First-principles data

rhombohedral Hf₅C₂N₃ (R3̄m, no. 166) by DFT-PBEsol => V/N 11.8 A^3/atom
MnP-type PdSi, at 1.5 GPa by PET-OMAD-S (machine-learned potential) => V/N 14.4 A^3/atom [measured: PdSi (Pnma) at ambient pressure: volume 14.51 Å³/atom (diffraction)]
tetragonal Zn₃Sb₂ (P4₂/nmc, no. 137) by PET-OMat-S (machine-learned potential) => V/N 25.8 A^3/atom
rhombohedral Sn₄P₃ (R3̄m, no. 166), uniaxially strained by +1.5% along [112̄0] by MACE-MPA-0 (machine-learned potential) => V/N 23.8 A^3/atom